First-principles data

According to optPBE-vdW, a neutral selenium vacancy (site 3 of 4) in ReSe8Ta3 (Imm2) (pure-element reservoirs, 24-atom supercell) (remark: doubtful: it includes the strain energy of another functional's geometry) has a formation energy of 2.4 eV.
At the r2SCAN meta-GGA level, Sc4P3N (Pm-3m) shows a bulk modulus of 113 GPa.
At the SevenNet-0 (machine-learned potential) level, NbMo2Al8 (C2/m) shows a shear modulus (Hill average) of 28.06 GPa, a Young's modulus (Hill average) of 79.24 GPa, a Poisson's ratio (Hill average) of 0.412, a longitudinal speed of sound in a polycrystal of 6.208 km/s, a transverse speed of sound in a polycrystal of 2.400 km/s and an elastic Debye temperature of 324.9 K.
At the DFT (PBEsol) level, Nb8Ni3Pt (I4mm) shows a bulk modulus of 202 GPa.
At the DFT (PBEsol) level, MoIrAl (Imma) shows a lowest optical phonon at the zone centre (negative if imaginary) of -58.96 cm⁻¹.
At the MACE-MPA-0 (machine-learned potential) level, AgCaLaSe3 (P21/m) shows a formation energy of -1.5 eV per atom.
According to DFT (PBEsol), CVZr2(11-20) surface (P63/mmc) (thickness t = 4.8 Å) has a density of states within about 0.2 eV of the Fermi level of 0.858 states/eV per atom and a largest spin moment on one atom of 0.000 μB.
According to DFT (PBEsol), niobium at the hafnium position in HfRu3Zr2 (P4/mmm) (site fraction 1/4) has a substitution energy of 1.2 eV.
According to r²SCAN+rVV10, PdNi2InSb (P3m1) has a density of states within about 0.2 eV of the Fermi level of 0.507 states/eV per atom.
According to r²SCAN+D3(BJ), a free-standing 2D crystal of MoS4Ta (Pmma) (1-layer-thick film) has a mean distance to the nearest neighbour of 2.425 Å, a height between the outermost atoms of 3.105 Å, a lattice constant a of 3.266 Å and a lattice constant b of 5.664 Å.
At the HSE06 hybrid DFT level, CoGaZr2(010) surface (P21/m) (thickness t = 5.6 Å) shows a density of states within about 0.2 eV of the Fermi level of 0.720 states/eV per atom.
At the DFT-LDA level, a neutral selenium self-interstitial in ordered MgSe0.5Te0.5 (R3m) (52 atoms per supercell) shows a calculated widest gap near the Fermi level of 1.663 eV and a calculated gap between filled and empty levels of 1.663 eV.
According to DFT (PBEsol), indium at the silicon position (8-fold site) in BaPd6Si4 (P-6m2) (site fraction 1/12) has a density of states within about 0.4 eV of the Fermi level of 0.422 states/eV per atom.
According to DFT (PBEsol), S substituting for P (site 2 of 2) in In8N3P2As3 (Pm) (1 in 4) has a substitution energy of -1.1 eV.
According to r2SCAN meta-GGA, S substituting for O (next to 6 Ba) in Ba3NiO4 (R-3c) (1 in 16) has a substitution energy of 1.9 eV.
At the HSE06 hybrid DFT level, O8Ru3Sr2(110) surface (C2/m) (thickness t = 16.2 Å) (remark: doubtful: it includes the strain energy of another functional's geometry) shows a surface energy of 0.8 J/m².
At the PET-OMat-S (machine-learned potential) level, gallium at the silicon position (5-fold site) in IrSi3Tb (I4mm) (site fraction 1/15) shows a substitution energy of 0.3 eV.
At the r²SCAN+rVV10 level, Sb substituting for S (site 1 of 2) in GaPO2S2 (P1) (1 in 12) shows a net spin moment of the cell of 1 μB and a largest spin moment on one atom of 0.325 μB.
At the HSE06 hybrid DFT level, tungsten at the niobium position (next to 8 Mo and 6 Nb) in Mo5Nb4 (P-3m1) (site fraction 1/16) shows a density of states within about 0.4 eV of the Fermi level of 0.445 states/eV per atom.
At the HSE06 hybrid DFT level, Ag4AuSn (Pm) shows a calculated band gap of 0.0 eV.
According to r2SCAN meta-GGA, ordered PbSe0.5Te0.5(110) surface (P2/m) (thickness t = 11.5 Å) has a surface energy of 0.4 J/m².
At the mBEEF level, lanthanum at the hafnium position (4-fold site) in Ge2Hf3 (P4/mbm) (site fraction 1/18) shows a density of states within about 0.4 eV of the Fermi level of 0.647 states/eV per atom.
At the DFT (PBEsol) level, CdInNaS4Zn (Cm) shows a volume of 24 Å³ per atom.
At the v2-sregTM level, ZrNb2N3 (P-6m2) shows a density of states within about 0.4 eV of the Fermi level of 0.304 states/eV per atom.
According to DFT (PBEsol), Zr4TiN5 (I4/m) has a formation energy of -1.9 eV per atom.
At the HSE06 hybrid DFT level, In5La6Zn(010) surface (Cmmm) (thickness t = 16.4 Å) shows a calculated band gap of 0.0 eV.
According to r2SCAN meta-GGA, the (10-11) surface of CaSn2Bi2 (R-3m) (3.9 Å film) has a mean distance to the nearest neighbour of 2.854 Å, a distance between the film's outermost nuclei of 3.433 Å and a shortest distance between two atoms of 2.755 Å.
According to BEEF-vdW, silicon at the tin position in AuSb2Sn (I-42d) (site fraction 1/8) has a density of states within about 0.4 eV of the Fermi level of 0.444 states/eV per atom.
At the DFT (PBEsol) level, the (100) surface of HgS (Pmn21) (15.3 Å film) shows an ionization energy of 5.5 eV. When HgS (phase not stated) is measured, the ionisation energy is 5.9 eV (photoelectric threshold).
At the r2SCAN meta-GGA level, AgSe3Sn2(010) surface (Immm) (thickness t = 8.6 Å) shows a density of states within about 0.2 eV of the Fermi level of 0.392 states/eV per atom.
At the HSE06+BSE level, HLiS (Ama2) shows a refractive index at 589 nm with excitons of 1.998.
At the vdW-DF2 level, Ba2LaRuO6 (R-3) (remark: not the ground state) shows a largest spin moment on one atom of 1.896 μB. Experiment gives Ba2LaRuO6 (P-1) an ordered moment of 1.96 μB (powder, for Ru, neutron diffraction).